DFT results

Crystal & Symmetry & Method & Remark & ΔHf [eV/atom] & experiment \\
\hline
lithium lead silicide (LiPbSi) & P63/mmc & r2SCAN & - & 0.13 & - \\
cobalt platinum titanium germanide (Co2Pt2TiGe) & P-6m2 & MACE-MPA-0 (machine-learned potential) & - & -0.31 & - \\
ZrS2 & P42/nmc & r2SCAN & - & -1.58 & ZrS2 (P-3m1): formation enthalpy -573 kJ/mol (powder, assessed value from the OECD NEA thermochemical review) \\
titanium oxide (TiO) & P-62m & MACE-MPA-0 (machine-learned potential) & - & -2.52 & TiO (phase not stated): formation enthalpy -518.4 kJ/mol (298 K) \\
barium lead zirconium oxide (BaPbZr2O6) & Pmm2 & vdW-DF & - & -3.14 & - \\
scandium lead tantalum oxide (ScPb2TaO6) & Pmm2 & revTPSS & doubtful: it includes the strain energy of another functional's geometry & -2.35 & - \\
lanthanum yttrium tantalum sulfide (LaYTa2S8) & Cm & PBE & - & -1.30 & - \\
indium gallium aluminum oxide (In2GaAlO6) & R3 & PBE & - & -1.92 & - \\